Computed values

When CsYCdSe3 (Cmcm) is measured, the volume is 30.91 Å³/atom (153 K, diffraction). CsYCdSe3 (space group Cmcm) was studied in LAK, where its mean atomic volume equals 33.1 Å³/atom.
In the lab, Co2TiGa (Fm-3m) shows a volume of 12.47 Å³/atom (diffraction). Co₂TiGa (space group Fm3̄m, No. 225) was studied in r2SCAN meta-GGA, where its mean atomic volume equals 12.4 Å³/atom.
As measured, ZnB12O14(OH)10 (P21/c) has a volume of 8.94 Å³/atom (296 K, diffraction). Within DFT (PBE), ZnB₁₂O₁₄(OH)₁₀ (space group P2₁/c, No. 14) is found to have a mean atomic volume of 9.3 Å³/atom.
In experiments on TiOCl (Pmmn), the volume is 17.14 Å³/atom (diffraction). Within revTPSS, TiOCl (space group Pmmn) (remark: it relaxed far from the starting structure) is found to have a mean atomic volume of 20.2 Å³/atom.
Within r2SCAN meta-GGA, ZrSeS (space group P3m1) is found to have a mean atomic volume of 25.4 Å³/atom.
When Cu6Sn5 (C2/c) is measured, the volume is 17.78 Å³/atom (diffraction). Cu₆Sn₅ (space group C2/c, No. 15) was studied in revPBE, where its mean atomic volume equals 18.8 Å³/atom.
Experimentally, TmAs (Fm-3m) has a volume of 23.28 Å³/atom (diffraction). NaCl-type thulium monoarsenide was studied in rev-vdW-DF2, where its mean atomic volume equals 23.1 Å³/atom.
Within rVV10, Sc3CrO6 (space group R-3) is found to have a mean atomic volume of 11.7 Å³/atom.
Experiment gives YN (Fm-3m) a volume of 14.65 Å³/atom (diffraction). rocksalt yttrium(III) nitride was studied in r2SCAN meta-GGA, where its mean atomic volume equals 14.7 Å³/atom.
In the lab, DyNiSb (F-43m) shows a volume of 20.92 Å³/atom (diffraction). DyNiSb (space group F-43m) was studied in B3LYP, where its mean atomic volume equals 21.8 Å³/atom.
In the lab, Cs2CuNbSe4 (Fddd) shows a volume of 33.39 Å³/atom (293 K, diffraction). Cs2CuNbSe4 (space group Fddd) was studied in r2SCAN0, where its mean atomic volume equals 34.4 Å³/atom.
Within RPBE, spinel tritin tetranitride (space group Fd3̄m, No. 227) is found to have a mean atomic volume of 13.9 Å³/atom.
In experiments on HfMn2 (P63/mmc), the volume is 14.79 Å³/atom (diffraction). C14 HfMn₂ (space group P6₃/mmc, No. 194) was studied in DFT-LDA, where its mean atomic volume equals 13.1 Å³/atom.
In experiments on SbSeI (Pnma), the volume is 31.15 Å³/atom (diffraction). Within r2SCANh, SbSeI (space group Pnma) is found to have a mean atomic volume of 33.8 Å³/atom.
In the lab, InNbO4 (P2/c) shows a volume of 11.96 Å³/atom (diffraction). Within HSE06+D3, InNbO4 (space group P2/c) is found to have a mean atomic volume of 11.8 Å³/atom.
Within r2SCAN+D3, manganese selenophosphate (space group R3̄, No. 148) (remark: D3 may have made this false) is found to have a mean atomic volume of 23.2 Å³/atom.
C14 HfAl₂ was studied in DFT-LDA, where its mean atomic volume equals 16.5 Å³/atom.
As measured, PtSe2 (P-3m1) has a volume of 20.18 Å³/atom (diffraction). Within r2SCAN-L, platinum(IV) selenide (space group P3̄m1, No. 164) is found to have a mean atomic volume of 23.3 Å³/atom.
Measurements on Ba2V2Te2O11 (P21/m) find a volume of 16.18 Å³/atom (293 K, diffraction). Ba2V2Te2O11 (space group P21/m) was studied in DFT (PBE), where its mean atomic volume equals 17.1 Å³/atom.
Within vdW-DF2, erbium disilicide (space group P6/mmm, No. 191) is found to have a mean atomic volume of 20.1 Å³/atom.
Within PBE0, C14 GdRu₂ is found to have a mean atomic volume of 18.0 Å³/atom.
As measured, CuInTe2 (I-42d) has a volume of 29.33 Å³/atom (diffraction). chalcopyrite copper indium ditelluride was studied in r2SCAN+rVV10, where its mean atomic volume equals 29.8 Å³/atom.
Within r2SCAN0, tetragonal CsPb₂Br₅ (space group I4/mcm, No. 140) is found to have a mean atomic volume of 35.2 Å³/atom.
Experimentally, ZnS (F-43m) has a volume of 19.84 Å³/atom (diffraction). Within PET-OMATPES (a learned potential that was trained on r2SCAN), at its own relaxed structure and not DFT's, zincblende zinc monosulfide is found to have a mean atomic volume of 19.6 Å³/atom.